First-principles data

Cd3Mg5 (space group Pmm2) / PET-MAD-S 1.6 (machine-learned potential) / average volume per atom 21.4 Å³ per atom
Au5Sb (space group R32), -1.6% biaxial strain in the (0001) plane / PBE+D3(BJ) / electronic DOS in a window of about ±0.2 eV centered on the Fermi energy 0.356 states/eV per atom
ordered InAl0.5Ga0.5O3 (space group Cm) / PBEsol / lowest zone-centre optic mode frequency (negative when imaginary) 71.15 1/cm
SSe4TeZn6 (space group P3m1) / PBEsol / formation energy -0.62 eV/atom
PbZrO3 (space group P4mm) / rev-vdW-DF2 / direction-averaged hole mass mh (harmonic mean) 0.592 m₀
tetragonal PtS, +1.5% biaxial strain in the (100) plane / PBEsol / calculated smallest direct gap 0.216 eV; vs experiment: PtS (tetragonal, B17, P42/mmc): band gap = 0.64 eV (polycrystal, thermal gap, p-type)
Hf2Li6S7 (space group C2/c) / PBE / average volume per atom 18.6 Å³ per atom
YFe4Ge2 (space group Pnnm) / PBE / cell parameter a 6.631 Å / b 7.672 Å / lattice constant c 4.081 Å; vs experiment: a = 7.203 Å (polycrystal, 1.5 K, neutron powder diffraction, on the paper's own axes)
AgSbTe2 (space group P42/mmc) / r²SCAN+rVV10 (remark: doubtful: it includes the strain energy of another functional's geometry) / formation energy 0.05 eV/atom; vs experiment: AgSbTe2 (Fm-3m): formation enthalpy = -44.5 kJ/mol (298 K, EMF)
TaHfSi2 (space group Pmmn) / PET-OMAD-S (machine-learned potential) (remark: without LO-TO splitting) / highest-frequency Γ mode without LO–TO splitting 375 1/cm
fluorite-type Al2Pt (space group Fm-3m) / PBE / lowest zone-centre optic mode frequency (negative when imaginary) 229.2 1/cm
ordered Si2.5Ge0.5Sb4 (space group Pm) / PBE / Sb-site bond length averaged over the 3 nearest neighbours 2.682 Å
CLi6Se (space group P-6m2), at 3 GPa / PBEsol (remark: doubtful) / cell parameter a 3.959 Å / lattice constant c 7.139 Å / mean NN distance 2.136 Å / distance from Li to its farthest first-shell neighbor 2.507 Å
InGaO3 (space group Cm), +3% uniaxial strain along [001] / LDA / calculated smallest direct gap 1.165 eV; vs experiment: unstrained InGaO3 (β-Ga2O3 type, C2/m): band gap = 3.3 eV (approximate)
LaN2Y (space group P-1) / PET-OMAD-S (machine-learned potential) / average volume per atom 16.3 Å³ per atom
CSi5Sn2 (space group Cmm2), -2.25% uniaxial strain along [010] / r2SCAN / cell parameter a 7.631 Å / b 7.588 Å / lattice constant c 5.560 Å / ρ 4.021 g/cc / mean NN distance 2.205 Å / shortest Sn–X distance (X in the first shell) 2.286 Å